Simulation summary

According to DFT (PBE), Ag2Cu3NiSn2 in Amm2 (-1% biaxial strain in the (001) plane) has an electronic density of states near the Fermi level (within about 0.2 eV) of 0.387 states/eV per atom. At the DFT (r2SCAN) level, HfNbAlC in #164 (+1.5% axial strain in the [0001] direction) shows an electronic density of states near the Fermi level (within about 0.2 eV) of 0.325 states/eV per atom, a strain energy Es of 2.671 meV atom⁻¹ and an applied uniaxial stress (σ > 0 for tension) of 3.671 GPa. According to DFT (LDA), an ultrathin sheet of Zr2VWSe8 (remark: not the ground state) has an electronic density of states near the Fermi level (within about 0.2 eV) of 0.619 states/eV per atom and a spin polarization near the Fermi level of 28.49 %. At the DFT (PBEsol) level, GeSi2C2Sn in #44 shows an electronic density of states near the Fermi level (within about 0.2 eV) of 0.246 states/eV per atom. According to PBE+rVV10L, Zr3MoN4 in Cmmm (at 12 GPa) has an electronic density of states near the Fermi level (within about 0.2 eV) of 0.307 states/eV per atom. According to DFT (PBEsol), CoAg in Pm-3m has an electronic density of states near the Fermi level (within about 0.2 eV) of 1.220 states/eV per atom, a mean Fermi velocity ⟨vF⟩ of 2.796 10⁵ m/s, a spin polarization near the Fermi level of -75.83 % and a maximum local spin moment of 1.745 μB. According to DFT (LDA), PbHfCSn in #25 (at the lattice parameters of PbVCSn) has an electronic density of states near the Fermi level (within about 0.2 eV) of 0.504 states/eV per atom. According to PW91, L21 MnCo2Ge has an electronic density of states near the Fermi level (within about 0.2 eV) of 0.330 states/eV per atom, a mean Fermi velocity ⟨vF⟩ of 4.994 10⁵ m/s, a spin polarization near the Fermi level of 96.70 % and a maximum local spin moment of 3.011 μB. When it is measured, the ordered moment is 3.25 μB (for Mn, XMCD). At the r²SCAN+rVV10 level, an ultrathin sheet of CeTe3 (cerium tritelluride) (biaxially strained in plane by +1%) (remark: doubtful) shows an electronic density of states near the Fermi level (within about 0.2 eV) of 0.453 states/eV per atom and a spin polarization near the Fermi level of 55.90 %. According to DFT (PBE), Pt2Ni2SiGe3 in #6 (+1% axial strain in the [001] direction) has an electronic density of states near the Fermi level (within about 0.2 eV) of 0.401 states/eV per atom, a strain energy Es of 0.660 meV atom⁻¹ and an applied uniaxial stress (σ > 0 for tension) of 1.208 GPa. According to LDA (VWN), MnP-type NiSi in Pnma (-0.5% uniaxial strain along [010]) has an electronic density of states near the Fermi level (within about 0.2 eV) of 0.257 states/eV per atom. At the DFT (PBEsol) level, Li2PbIn in #225 shows an electronic density of states near the Fermi level (within about 0.2 eV) of 0.335 states/eV per atom, a mean Fermi velocity ⟨vF⟩ of 11.60 10⁵ m/s, a direction-averaged Drude plasma frequency of 7.901 eV and a directionally averaged resistivity–mean free path product of 10.12 10⁻¹⁶ Ω m². According to WC, Ta3W2Ru5 in P4/mmm has an electronic density of states near the Fermi level (within about 0.2 eV) of 1.023 states/eV per atom. At the DFT (r2SCAN) level, TiCoNi2Al2 in #38 (-1.6% axial strain in the [010] direction) shows an electronic density of states near the Fermi level (within about 0.2 eV) of 0.560 states/eV per atom, a strain energy Es of 2.110 meV atom⁻¹ and an applied uniaxial stress (σ > 0 for tension) of -3.441 GPa. According to PBE+D3(BJ), dhcp aluminum in #194 (biaxially strained by +3% in the (0001) plane) has an electronic density of states near the Fermi level (within about 0.2 eV) of 0.413 states/eV per atom, a mean Fermi velocity ⟨vF⟩ of 12.77 10⁵ m/s, a strain energy Es of 12.94 meV atom⁻¹ and an average in-plane normal stress (+ tensile, − compressive) of 3.414 GPa. According to TPSS, PdNi2 in #194 has an electronic density of states near the Fermi level (within about 0.2 eV) of 1.799 states/eV per atom, a spin polarization near the Fermi level of -78.58 % and a maximum local spin moment of 0.834 μB.